DFT results

When unstrained Br4 K2 Pd1 (P4/mmm) is measured, the optical gap is 1.82 eV (single crystal, 8 K, optical absorption). Calculations on tetragonal Br4 K2 Pd1 (P4/mmm) (+3% [001] uniaxial strain, lateral dimensions fixed) with PBEsol yield a calculated minimum direct band gap of 1.239 eV.

Measurements on BP (F-43m) find a smallest direct gap of 4.25 eV (film, photo- and electroreflectance). Calculations on zinc-blende BP (biaxially strained by +1.2% in the (001) plane) with PBE0 yield a calculated minimum direct band gap of 4.854 eV.

Calculations on diamond-cubic Ge (at 4 GPa) with SCAN yield a calculated minimum direct band gap of 0.595 eV.

As measured, PtS (P42/mmc) at ambient pressure has a band gap of 0.64 eV (thermal gap). With HSEsol, we obtain for tetragonal PtS (at 12 GPa) a calculated minimum direct band gap of 1.553 eV.

With HSE06@PBE, we obtain for GaBAs2 (R3m) (remark: doubtful: the step to a band edge, which was taken from another method's bands, may not hold here) a calculated minimum direct band gap of 1.072 eV.

With GW (G₀W₀@PBE), we obtain for rhombohedral Li1 Te2 Y1 (R-3m) a calculated minimum direct band gap of 3.029 eV.

With HSE06@PBE, we obtain for trigonal Ge1 Si3 (P3m1) (-3% biaxial (0001) strain at constant perpendicular cell length) a calculated minimum direct band gap of 1.738 eV.

With PBE0@PBE, we obtain for NaN3 (R-3m) (at 5 GPa) a calculated minimum direct band gap of 6.404 eV.

With mBJ, we obtain for trigonal Al1 B1 N1 P1 (P3m1) (uniaxially strained by -0.5% along [1-100]) a calculated minimum direct band gap of 2.275 eV.

In experiments on unstrained AlN (2H, P63mc), the band gap is 6.2 eV (300 K). Calculations on wurtzite AlN (P6_3mc) (biaxially strained by -2.25% in the (0001) plane) with HSE06@PBE yield a calculated minimum direct band gap of 5.945 eV.

With GW (G₀W₀@PBEsol), we obtain for cubic K2 Te1 (Fm-3m) (biaxially strained by -1% in the (001) plane) a calculated minimum direct band gap of 3.741 eV.

With HSE06@PBE, we obtain for vacancy-ordered double perovskite Rb2PdBr6 a calculated minimum direct band gap of 1.424 eV.

Calculations on CaCdC2O6 (R-3) (on the lattice of CaMgC2O6) with PBEsol yield a calculated minimum direct band gap of 5.011 eV.

Calculations on CsO3Cl (R3m) with WC yield a calculated minimum direct band gap of 4.726 eV.

Calculations on tetragonal B1 In1 N2 (P-4m2) (biaxially strained by +1% in the (110) plane) with GW (G₀W₀@PBE) yield a calculated minimum direct band gap of 1.421 eV.

Experimentally, Al1 Ga2 N3 (alloy, P63mc) has a band gap of 4.09 eV (film, photoluminescence peak). With PBE0@PBE, we obtain for trigonal Al1 Ga2 N3 (P3m1) a calculated minimum direct band gap of 4.292 eV.

Experimentally, unstrained SiO2 (P42/mnm) has an optical gap of 8.75 eV (single crystal, 290 K, optical absorption threshold). With PBEsol, we obtain for beta-cristobalite SiO2 (I-42d) (biaxially strained by +1% in the (001) plane) a calculated minimum direct band gap of 5.739 eV.

As measured, MgSe (zincblende, F-43m) has a band gap of 4.0 eV. Calculations on wurtzite MgSe (P6_3mc) with B3LYP yield a calculated minimum direct band gap of 4.094 eV.

Experiment gives unstrained SnS2 (CdI2 type (C6), P-3m1) a smallest direct gap of 2.88 eV (direct transition, optical absorption). Calculations on 1T-SnS2 (biaxially strained by -1% in the (0001) plane) with GW (G₀W₀@PBE) yield a calculated minimum direct band gap of 2.585 eV.

As measured, MgO (Fm-3m) at ambient pressure has a band gap of 7.8 eV. Calculations on periclase (MgO) (at 6 GPa) with HSE06@PBE yield a calculated minimum direct band gap of 6.851 eV.

With PBE, we obtain for layered LiRhO2 (R-3m) a calculated minimum direct band gap of 1.319 eV.

With HSE06@PBE, we obtain for LiBeAs (P4/nmm) a calculated minimum direct band gap of 1.965 eV.

With HSE06, we obtain for trigonal Ge1 Si1 (P-3m1) (biaxially strained by +3% in the (0001) plane) a calculated minimum direct band gap of 0.236 eV.

As measured, Si (Fd-3m) at ambient pressure has a smallest direct gap of 3.4 eV (300 K). With GW (G₀W₀@PBE), we obtain for diamond cubic Si (at 2 GPa) a calculated minimum direct band gap of 3.202 eV.

With HSE06@PBE, we obtain for AlBN2 (P-4m2) a calculated minimum direct band gap of 4.488 eV.

As measured, unstrained CdSe (sphalerite, F-43m) has a band gap of 1.7 eV (300 K, direct). With HSE06@PBE, we obtain for zinc-blende CdSe (biaxially strained by +1.6% in the (001) plane) a calculated minimum direct band gap of 1.272 eV.

With GLLB-SC, we obtain for hexagonal Au1 O2 Y1 (P6_3/mmc) a calculated minimum direct band gap of 4.770 eV.

With r²SCAN, we obtain for tetragonal In1 N2 Sc1 (P-4m2) (uniaxially strained by +2.4% along [001]) a calculated minimum direct band gap of 2.275 eV.

In experiments on unstrained Ba1 Cu2 Se2 (Pnma), the band gap is 1.8 eV (powder, 295 K, diffuse reflectance). Calculations on tetragonal Ba1 Cu2 Se2 (I4/mmm) (in the unit cell of BaCu2S2) with PBE0 yield a calculated minimum direct band gap of 1.570 eV.

In experiments on unstrained BaSe (NaCl structure, Fm-3m), the smallest direct gap is 3.66 eV (2 K, at X). Calculations on rock-salt BaSe (biaxially strained by -2% in the (001) plane) with GW (G₀W₀@PBE) yield a calculated minimum direct band gap of 3.175 eV.

When unstrained CdTe (zincblende, F-43m) is measured, the band gap is 1.43 eV (298 K). With PBE0, we obtain for zinc-blende CdTe (biaxially strained by -1.2% in the (001) plane) a calculated minimum direct band gap of 2.131 eV.

With LDA, we obtain for tetragonal Cd1 Te2 Zn1 (P-4m2) a calculated minimum direct band gap of 0.841 eV.